First-principles data

| Crystal | Symmetry | System | lab value | Functional | Remark | Result |
|---|---|---|---|---|---|---|
| Ca₃Sb₂S₄Te₂ | C2/m, No. 12 | Hᵢ⁰, 33-atom cell, from the pure elements | - | DFT-LDA | doubtful: it includes the strain energy of another functional's geometry | formation energy 1.33 eV |
| MoSiGe | Cmmm, No. 65 | - | - | optB88-vdW | - | density of states within about 0.4 eV of the Fermi level 0.180 states/eV per atom |
| K2CuCoH6 | - | (11-20) film, about 11 Å thick (on the ordered crystal's own axes), with Cl for the outermost H | - | DFT-LDA | - | ionization energy 5.25 eV |
| Sc3Ru2Al | P4/mmm | - | - | PET-MAD-S 1.6 (machine-learned potential) | - | shear modulus (Hill average) 59.93 GPa; Young's modulus (Hill average) 151.5 GPa; elastic constant C11 214.6 GPa; elastic constant C12 47.67 GPa; elastic constant C13 69.80 GPa; elastic constant C33 163.8 GPa |
| ScIn5CN5 | P1 | close pair | - | r²SCAN | - | lattice constant a 6.762 Å; lattice constant b 6.560 Å; lattice constant c 9.497 Å; shortest distance between the two C atoms 2.973 Å |
| CaGe₃ | - | (101)-oriented film, about 13 Å thick, with Sn for the outermost Ge | - | HSE | - | computed band gap 0.00 eV |
| Ta2NbSiC4 | P3m1 | Ge substituting for C (next to 1 Nb and 3 Ta), 1 in 16 | - | r²SCAN+SOC | doubtful: it includes the strain energy of another functional's geometry | substitution energy 2.77 eV |
| LiFeAl₂O₆ | C2/m, No. 12 | Ru_Fe, 1 in 5 | - | WC | not the ground state | net spin moment of the cell 14.99 μB; largest spin moment on one atom 2.339 μB |
| Sr₂Pd₃ZnSi₄ | C222, No. 21 | Cu_Pd (4-fold site), 1 in 9 | - | AM05 | - | density of states within about 0.4 eV of the Fermi level 0.398 states/eV per atom |
| BeZn2STe2 | P63mc | - | - | SOGGA | - | bulk modulus 62 GPa |
| ordered Ta₀.₁₂₅Nb₀.₈₇₅P | Cmm2, No. 35 | Ta_Nb⁰ (site 3 of 4), 32-atom cell | - | r²SCAN | - | mean outward shift of the defect site's first shell of neighbours -0.004 Å; largest shift of a host atom 0.006 Å |
| Ga₄Al₂PAs₅ | R3, No. 146 | Ga_P⁰, 48-atom cell | - | HISS | - | computed widest gap near the Fermi level 1.027 eV; largest spin moment on one atom 0.220 μB |
| NpPd₂Ge₂(100) | I4/mmm, No. 139 | 8.2 Å film | - | HISS | doubtful: the result may have an error that comes from the set-up or the analysis | largest spin moment on one atom 3.890 μB |
| ordered In₀.₅Al₁.₅NP(11-20) | P3m1, No. 156 | 7.0 Å film | - | HSEsol | - | electron affinity 3.84 eV |
| GeS₂ (germanium disulphide) | Fdd2, No. 43 | Te_Ge (site 2 of 2), 1 in 12 | undoped GeS2 (amorphous): optical gap = 3.07 eV | HSEsol | - | computed widest gap near the Fermi level 3.085 eV; computed gap between filled and empty levels 3.085 eV |
| Y₂CuAl₃(11-20) | P3m1, No. 156 | 4.4 Å film | - | PET-OMat-S (machine-learned potential) | - | surface energy 1.23 J/m² |
| ordered PtNi₃Ge₁.₅Si₂.₅ | Pm, No. 6 | V_Si⁰ (site 4 of 5), 32-atom cell | - | GGA-PBEsol | - | density of states within about 0.4 eV of the Fermi level 0.323 states/eV per atom |
| BaCeI4 | C2/c | La substituting for Ba, 1 in 4 | - | DFT-LDA | - | density of states within about 0.4 eV of the Fermi level 1.999 states/eV per atom; spin polarisation near the Fermi level 64.95 %; net spin moment of the cell 5.675 μB; largest spin moment on one atom 1.203 μB |
| Al2B4N5As | Cm | - | - | HSE | - | computed widest gap near the Fermi level 0.617 eV; computed gap between filled and empty levels 0.617 eV |
| Mo₂VSnS₈ | P3m1, No. 156 | Bi_Mo (site 1 of 2), 1 in 6 | - | HSE | doubtful | net spin moment of the cell 3.619 μB |
| Al2BiSbO8 | Cmmm | neutral Sb-on-Al antisite, 24-atom cell | - | PBEsol+D3(BJ) | doubtful | computed widest gap near the Fermi level 0.490 eV |
| D019 Fe3Ge | P63/mmc | (10-11) surface, 9.0 Å film | - | GGA-PBEsol | - | density of states within about 0.2 eV of the Fermi level 0.898 states/eV per atom; spin polarisation near the Fermi level -24.34 %; largest spin moment on one atom 2.437 μB |
| KAlSeTe | I2₁2₁2₁, No. 24 | - | - | AM05 | doubtful: it includes the strain energy of another functional's geometry | formation energy -0.86 eV per atom |
| Y₈InSn₅ | I-4, No. 82 | V_Sn⁰ (site 2 of 2), 28-atom cell | - | HSE | doubtful: the average over energy may be far from the value at the Fermi level itself, and can even change the other way | density of states within about 0.4 eV of the Fermi level 0.458 states/eV per atom |
| Ti5GaSb2 | I4/mcm | - | - | HSE | doubtful: it includes the strain energy of another functional's geometry | formation energy -0.63 eV per atom |
| Hf₃ZrTaS₁₀ | P3m1, No. 156 | - | - | rVV10 | - | density of states within about 0.4 eV of the Fermi level 0.229 states/eV per atom |
| chalcopyrite-type zinc silicon diphosphide | - | Pb_Si, 1 in 8 | undoped ZnSiP2 (I-42d): band gap = 2.07 eV (experimental pseudodirect gap quoted from Landolt-Börnstein) | HSE | - | computed widest gap near the Fermi level 1.861 eV; computed gap between filled and empty levels 1.861 eV |
| Co₄Ag₅Cu₃ | P3m1, No. 156 | - | - | DFT-LDA | - | density of states within about 0.4 eV of the Fermi level 0.764 states/eV per atom; spin polarisation near the Fermi level -55.75 %; largest spin moment on one atom 1.742 μB |
| TiMoSTe₃ | P3m1, No. 156 | vanadium substituting for Ti, 1 in 4 | - | rVV10 | doubtful: the moment doesn't fit the electron count, so bands are partly filled on this k-mesh | net spin moment of the cell 1.296 μB; largest spin moment on one atom 0.963 μB |
| Zr₂TaFe | - | (110)-oriented film, about 9 Å thick | - | r²SCAN | doubtful | work function 4.02 eV |
| CuAg₃Ge₄P₄S₄ | R3m, No. 160 | - | - | GGA-PBEsol | - | formation energy -0.13 eV per atom |
| YFeF₆(001) | Fm-3m, No. 225 | 8.2 Å film | - | LDA+U | doubtful: it includes the strain energy of another functional's geometry | surface energy 0.67 J/m² |